Simulation summary

Calculations on RbRuO₃ in R3̄ with r²SCAN yield a computed Eg of 0.86 eV.
With HSE06, we obtain for MgB₂ON₂ in Cmc2₁ a computed Eg of 6.07 eV.
Calculations on CsK₂Bi in Fm3̄m with evGW0 yield a computed Eg of 1.39 eV.
Calculations on LuSbF₆ in Cm with PBE0 yield a computed Eg of 6.74 eV.
With r²SCAN, we obtain for Na₃Fe₂S₄ in Cm a computed Eg of 1.48 eV.
With HSE06, we obtain for NiCrF₆ in Pn3̄ a computed Eg of 2.74 eV.
Calculations on NOBr in Pnma with r2SCAN+D4 yield a computed Eg of 1.90 eV.
With r²SCAN, we obtain for Mn4NiRh2Pd in P4/mmm a computed Eg of 0.00 eV.
With HSE06, we obtain for CsAc₂CuSe₄ in Cmcm a computed Eg of 2.02 eV.
Calculations on Li₈LaC in C2/m (no spin) with r²SCAN yield a computed Eg of 0.00 eV.
With r2SCANh, we obtain for KFePdF₆ in Pmna a computed Eg of 2.42 eV.
Calculations on LiGd2MoO6 in P-1 with r²SCAN yield a computed Eg of 1.66 eV.
With r²SCAN, we obtain for Co2NbSi in Fm-3m a computed Eg of 0.00 eV.
With r²SCAN, we obtain for CsKBe₂O₃ in C2/m a computed Eg of 2.20 eV.
Calculations on CoHfF6 in P21/c with r2SCAN+U yield a computed Eg of 4.05 eV.
Calculations on RbSbSe₂ in P1̄ with G0W0 with spin-orbit coupling yield a computed Eg of 2.61 eV.
Calculations on KAuSe2 in P4/mbm with r2SCAN+rVV10 yield a computed Eg of 0.96 eV.
Calculations on MnCoGa in P3m1 with r²SCAN yield a computed Eg of 0.00 eV.
Calculations on monoclinic NaSbS₂ in C2/c with HSE06 yield a computed Eg of 1.40 eV. Experimentally, NaSbS2 (C2/c) has an optical gap of 1.73 eV (at room temperature, by diffuse reflectance, on a powder).
With HSE06, we obtain for LiGaS₂ in I4̄2d a computed Eg of 4.27 eV. When LiGaS2 (Pna21) is measured, the band gap is 4.15 eV.
Calculations on LiBaFeSe3 in C2/m with HSE06 yield a computed Eg of 2.08 eV.
With r2SCAN+rVV10, we obtain for CuMoCl₄ in P1̄ a computed Eg of 1.73 eV.
Calculations on LiPdO₂ in C2/m with r²SCAN yield a computed Eg of 0.68 eV.
Calculations on KCu₂VSe₄ in Pma2 with HSE06 yield a computed Eg of 1.48 eV.
Calculations on Cs₂VF₆ in P3̄m1 with HSE06 yield a computed Eg of 3.34 eV.
Calculations on LiLaTe₂ in R3̄m with HSE06 yield a computed Eg of 1.68 eV.
Calculations on KSiBO4 in Cm with HSE06 yield a computed Eg of 6.99 eV.
With r2SCAN+rVV10, we obtain for Cs₃AuSe in P4/nmm a computed Eg of 1.59 eV.
With HSE06, we obtain for PbO in R3m a computed Eg of 0.88 eV. Experiment gives PbO (α, P4/nmm) a band gap of 1.96 eV (direct).
Calculations on K₂ZnTe₂ in I4/mmm (start: HSE06) with GW (G0W0@HSE06) yield a computed Eg of 3.69 eV. When K2ZnTe2 (Ibam) is measured, the band gap is 3.0 eV (powder, optical).
Calculations on Mg₆Ni₇Al₁₆ in Fm3̄m with r²SCAN yield a computed Eg of 0.00 eV.
Calculations on Ca12Ni2Zn3 in I4/mmm with r²SCAN yield a computed Eg of 0.00 eV.